Calculated properties

half-Heusler TiPtSn
functional: hybrid DFT (HSE06)
calculated least direct gap: 2.21 eV
calculated band gap with spin-orbit coupling: 1.27 eV

Ag2ReCl6 (R-3)
functional: hybrid DFT (HSE06)
remark: without spin-orbit coupling
least vertical distance from the electrons' band to the next, near its edge, in HSE06, up to 5 eV: 0.10 eV
mean electron mass within the layers in HSE06: 2.61 mₑ

YBiTe (P4/nmm), (101) surface
functional: r2SCAN+rVV10
surface energy: 0.69 J/m2

CsAu3Ga2 (Pnma)
functional: DFT (r2SCAN)
volume: 22.9 Å³/atom
experiment: volume 22.58 Å³/atom (293 K, diffraction)

Hf3Zr (P6_3/mmc), (30-31) surface
functional: DFT (r2SCAN)
work function: 3.84 eV

BiMg2O2(PO4) (Cmcm)
functional: DFT (r2SCAN)
static permittivity: 15.1

NiMnSb2O6 (C2/c), temperature: 300, mass of: Sb, mass: 209.0
functional: Boltzmann equation in r2SCAN+U, with Sb's mass set to 209
remark: without scattering by spins
lattice thermal conductivity along b at 300 K by the Boltzmann equation in r2SCAN+U, with one element's mass changed: 3.83 W/(m K)
lattice thermal conductivity along c at 300 K by the Boltzmann equation in r2SCAN+U, with one element's mass changed: 5.33 W/(m K)

Fe5Co4Ge (C2/m), (20-1) surface
functional: DFT (r2SCAN)
work function: 4.35 eV

CoBe3 (I4/mmm)
functional: DFT (r2SCAN)
shear modulus: 108 GPa
Young's modulus: 266 GPa

PrNiAs (P63/mmc)
functional: DFT (r2SCAN)
energy of formation: -1.13 eV/atom

Pb3O4 (Pbam)
functional: DFT (r2SCAN)
density: 9.55 g/cm³
energy above competing phases: 35 meV/atom
cohesive energy: 3.96 eV/atom
experiment: Pb3O4 (P42/mbc): density 9.1 g/cm³ (298 K); Pb3O4 (tetragonal, P42/mbc): cohesive energy 3.3927 eV per atom (0 K)

KPb4S5 (C2/m)
functional: r2SCAN+rVV10
shear modulus: 21 GPa
Young's modulus: 55 GPa

La5Bi4Te (Immm)
functional: r2SCAN+rVV10
bulk modulus: 55 GPa

Zn3Cr3O8 (R-3m)
functional: r2SCAN, Reuss's bound at 300 K
Reuss bulk modulus at 300 K by r2SCAN: 185.6 GPa

Ag6MgS4 (P4_2/nmc)
functional: hybrid DFT (HSE06)
calculated band gap: 1.41 eV

LaCo2Ga9 (P6/mmm), (20-21) surface, NSP calculation
functional: DFT (r2SCAN)
surface energy: 0.90 J/m2